Calculated properties

| formula | space group | system | functional | remark | result | measured |
|---|---|---|---|---|---|---|
| ordered Ge0.5Si0.5SbCl | Pmm2 | at the lattice parameters of GeSiBi2Cl2 | PBE+D3(BJ) | - | average DOS within approximately ±0.2 eV of the Fermi level 0.379 states/eV per atom | - |
| O7Sc2Sn2 | Fd-3m | pressure: 12 GPa | DFT (LDA) | - | calculated smallest valence-to-conduction band gap at the same k-point 3.107 eV | - |
| ordered Sr0.5Ba0.5TiO3 | Amm2 | - | DFT-r2SCAN | - | density ρ 5.552 g/cc; cell parameter a 7.870 Å; unit cell dimension b 5.618 Å; lattice parameter c 5.637 Å; mean radius of the first coordination shell around the barium site 2.755 Å | - |
| BiFe2P | P-6m2 | pressure: 7.5 GPa | DFT-PBE | doubtful | cell volume per atom 14.8 Å³/atom | - |
| cubic perovskite RbZnF3 | Pm-3m | - | DFT-PBEsol | - | density ρ 4.987 g/cc; mean NN distance 2.223 Å; cell parameter a 4.106 Å; average distance from the Zn site to its 6 nearest neighbors 2.053 Å | a = 4.11 Å (cubic perovskite, low-temperature phase) |
| Bi3GaIn2 | Imm2 | - | PET-MAD-S 1.6 (machine-learned potential) | - | bulk modulus B 35 GPa | - |
| AsMgNa | P4/nmm | - | PET-OMat-S (machine-learned potential) | - | bulk modulus B 32 GPa | - |
| ordered Sb2S1.5Se1.5 | - | 2D form, +2% in-plane biaxial strain | DFT (LDA) | doubtful | conduction band minimum below the vacuum level 4.85 eV | - |
| Al2InN3 | P3m1 | - | GW (G0W0 from PBE) | - | calculated E_gap 2.29 eV | - |
| Cr2Sb2Ga2O9 | Pbam | - | PBE+U | - | magnetic moment 0.00 μ_B/atom | - |
| Mg5Se2Te3 | C2/m | - | DFT (LDA) | - | calculated E_gap 0.77 eV | - |
| BrIPb | P3m1 | - | HSE06@PBE | - | calculated E_gap 3.08 eV | - |
| Hf2Zr2Si3Ge | Pm | - | DFT-PBEsol | - | cell volume per atom 17.2 Å³/atom | - |
| Fe2MnNi6Pd3 | Pm | +0.75% [001] uniaxial strain | DFT-PBEsol | - | cell parameter a 5.143 Å; unit cell dimension b 3.604 Å; lattice parameter c 8.157 Å; density ρ 9.721 g/cc; mean NN distance 2.493 Å; shortest Pd–neighbor distance in the first coordination shell 2.501 Å | - |
| C6Si5Sn | P3m1 | - | DFT-r2SCAN | - | conduction-band effective mass 0.30 m_0 | - |
| PbSSe2Sn2 | P-3m1 | biaxially strained by -3.6% in the (11-20) plane | PET-OMat-S (machine-learned potential) | - | cell volume per atom 26.4 Å³/atom | - |
| ordered Ga0.5In0.5N | R-3m | at the lattice parameters of GaScN2 | DFT-PBEsol | doubtful | low-frequency dielectric constant 32.5 | - |
| ordered Mg2Sn0.5Si0.5O4 | F-43m | biaxially strained by -1.5% in the (001) plane | DFT-PBE | - | density ρ 4.184 g/cc; mean NN distance 1.878 Å; shortest Sn–neighbor distance in the first coordination shell 1.952 Å; distance from Sn to its farthest first-shell neighbor 1.952 Å; perpendicular strain ε_⊥ along the (001) normal 1.505 % | - |
| B2 AlCo | Pm-3m | - | DFT (LDA) | - | cell volume per atom 11.0 Å³/atom | - |
| IPPbSr | Pmm2 | - | PBE+D3 | without LO-TO splitting | highest-frequency Γ mode without LO–TO splitting 271 cm^-1 | - |
| CoFe3NiPt | P4mm | biaxially strained by +0.5% in the (001) plane | DFT-PBEsol | - | cell volume per atom 11.8 Å³/atom | - |
| N2SiZn | R3m | - | PET-OMAD-S (machine-learned potential) | - | G_H 91.39 GPa; VRH-averaged elastic modulus E 234.8 GPa; elastic modulus C11 326.0 GPa; elastic modulus C12 114.3 GPa; elastic modulus C13 97.74 GPa; elastic modulus C33 363.1 GPa | - |
| ordered MgSe0.75S0.25 | P-43m | - | PBEsol0 | - | calculated E_gap 4.29 eV | - |
| ordered MgGe0.5Si0.5O3 | R3 | - | DFT-PBEsol | - | cell parameter a 4.862 Å; lattice parameter c 13.66 Å; density ρ 4.371 g/cc; mean NN distance 1.853 Å; shortest Si–neighbor distance in the first coordination shell 1.776 Å; distance from Si to its farthest first-shell neighbor 1.845 Å | - |
| Al2CaHfO6 | R32 | - | DFT-PBE | - | harmonic mean of the directional hole effective masses 0.939 m_0 | - |
| AsBiSr3 | Pm-3m | pressure: 4.5 GPa | DFT-PBE | - | cell volume per atom 36.0 Å³/atom | - |
| ordered Cd0.5Zn0.5S0.5Se0.5 | P3m1 | - | Stillinger-Weber (force field) | without LO-TO splitting | highest-frequency Γ mode without LO–TO splitting 425 cm^-1 | - |
| rock-salt HgS | - | - | DFT-r2SCAN | - | cell volume per atom 21.0 Å³/atom | HgS (F-43m): volume = 25.05 Å³/atom (diffraction) |
| AgAu3In2 | C2/m | pressure: 2 GPa | DFT-r2SCAN | - | average DOS within approximately ±0.2 eV of the Fermi level 0.268 states/eV per atom | - |
| IrNiPt2Si4 | Pm | - | MACE-MPA-0 (machine-learned potential) | - | lowest ω_opt(Γ) (< 0 if imaginary) 64.84 cm^-1 | - |
| AlNi3 | Fm-3m | pressure: 3 GPa | DFT-PBEsol | without LO-TO splitting | highest-frequency Γ mode without LO–TO splitting 343 cm^-1 | - |
| Al2C3Ta5 | R-3m | biaxially strained by +1% in the (0001) plane | DFT-r2SCAN | - | average DOS within approximately ±0.2 eV of the Fermi level 0.199 states/eV per atom; strain-induced change in total energy 3.839 meV atom⁻¹; average in-plane stress (tensile positive) 4.310 GPa | - |